According to v2-sregTM, Co2PtCu4 in P1, no. 1 has a net magnetization of 0.51 μ_B/atom. According to r2SCAN meta-GGA, La3Pt4Ge2Si2 in Immm, no. 71 has a lattice parameter a of 4.276 Å, a b-axis lattice constant of 4.324 Å and a c-axis lattice parameter of 24.78 Å. At the vdW-DF3-opt1 level, the (110) surface of ScIrBi in F-43m, no. 216 (slab thickness = 11.3 Å) shows a DOS within ~0.2 eV of EF of 0.793 states/eV per atom. According to HSE06 hybrid DFT, the (101) surface of Hf5Ru4Ni in P4/mmm, no. 123 (slab thickness = 12.5 Å) (remark: doubtful: the cells may differ in a second way, such as a distortion that only some of them made, so their differences needn't come from the stated change) has a DOS within ~0.2 eV of EF of 0.377 states/eV per atom. According to r2SCAN+D3(BJ)-ATM+SOC, a neutral Se-on-S antisite (site 4 of 6) in TaMoS3Se in P3m1 (36-atom cell, from the pure elements) (remark: doubtful: it includes the strain energy of another functional's geometry) has a defect formation energy of 0.39 eV. According to DFT (PBEsol), Co3Ni in R-3m, no. 166 has a lowest Γ-point phonon frequency excluding acoustic modes (imaginary reported as negative) of 114.9 cm^-1. At the r2SCAN meta-GGA level, the (100) surface of Cs2RhF4Cl2 in I4/mmm, no. 139 (slab thickness = 6.9 Å) shows a net magnetization of 0.11 μ_B/atom. At the MEAM (force field) level, Mn4FeNi15 in P4/mmm, no. 123 shows an arithmetic mean of the Voigt and Reuss shear moduli of 75.14 GPa, an isotropic Young's modulus in the Voigt–Reuss–Hill (VRH) scheme of 197.6 GPa, an elastic modulus C11 of 245.3 GPa, an elastic modulus C12 of 143.7 GPa, an elastic modulus C13 of 143.1 GPa and an elastic modulus C33 of 247.7 GPa. At the DFT-LDA level, Ir substituting for Si (site 1 of 2) in SiO2 in Ibam (16.7% Ir) shows a total magnetic moment per cell of 1 Bohr magnetons and a maximum local spin moment of 0.605 Bohr magnetons. According to DFT (PBEsol), Sr2RuRhSi2 in P-4m2, no. 115 has a lattice parameter a of 4.172 Å and a c-axis lattice parameter of 7.771 Å. At the DFT (PBEsol) level, the (100) surface of Ru2Ni3Al5 in Cmmm (6.1 Å film) shows a surface energy γ of 2.21 J/m^2. At the PET-OMat-S (machine-learned potential) level, Sc2NiGa in P4/mmm, no. 123 (remark: without LO-TO splitting) shows a highest Γ-point phonon frequency of 248 cm^-1. At the optB86b-vdW level, a (110)-oriented slab of PdCuZnAl (around 11 angstroms thick, outermost aluminum swapped out for tin) shows an electron work function of 4.62 eV. At the DFT (PBEsol) level, the (100) surface of Ba2GaAsP in Pmmn, no. 59 (slab thickness = 6.4 Å) shows a surface energy γ of 0.52 J/m^2. At the DFT (PBEsol) level, a neutral vanadium-on-silicon antisite in V6SiC3 in P2_1/m, no. 11 (40 atoms/cell) shows a DOS within ~0.4 eV of EF of 0.653 states/eV per atom. According to HSE06 hybrid DFT, a neutral magnesium-on-tin antisite in MgZnSnO4 in Imma, no. 74 (28 atoms/cell) has a computed largest spacing between adjacent energy levels near the Fermi level of 2.448 eV, a computed E_gap (HOMO-LUMO) of 0.000 eV, a total magnetic moment per cell of 1.999 Bohr magnetons and a maximum local spin moment of 0.423 Bohr magnetons. According to HSE06 hybrid DFT, the (100) surface of GaAlNAs in Pmn2_1, no. 31 (slab thickness = 8.7 Å) has a conduction band minimum below the vacuum level of 3.59 eV. According to r2SCAN+D3(BJ)-ATM, Y3ScC2Se2 in P3m1, no. 156 (remark: doubtful: the gap is so narrow that the bands may be crossed or inverted) has a computed band gap Eg of 0.10 eV. At the MN15 level, Cd2Zn4S5Se in Cm, no. 8 shows a computed largest spacing between adjacent energy levels near the Fermi level of 3.601 eV and a computed E_gap (HOMO-LUMO) of 3.601 eV. According to DFT (PBEsol), a (10-10) film of Fe3Al (about 9 Å thick ({10-10} on the underlying hexagonal axes), with Ru for the outermost Fe) has a net magnetization of 1.28 μ_B/atom. According to PET-OMat-S (machine-learned potential), a neutral tantalum vacancy defect (site 1 of 2) in Ta4VMoC4 in P-1, no. 2 (30-atom simulation cell, with respect to the elemental phases) has a defect formation energy of 3.55 eV. Experimentally, TiO2 (anatase, I41/amd) has a band gap of 3.3 eV (powder, UV-vis diffuse reflectance). According to DFT (PBEsol), TiO2 in P63/mmc has a computed band gap Eg of 3.34 eV. At the PBEsol+DMFT level, the (001) surface of RuCo2Ni2 in C2/m, no. 12 (slab thickness = 10.6 Å) shows a largest paramagnetic-state d-shell local moment at long times of 1.403 Bohr magnetons, a highest instantaneous on-site magnetic moment of the d electrons of 1.803 Bohr magnetons and a QP mass enhancement of 2.865. According to r2SCAN+D3(BJ)-ATM, La substituting for Sc in ScCu2O4 in C2/c (1 in 4) (remark: doubtful: it includes the strain energy of another functional's geometry) has a substitution energy of 0.02 eV.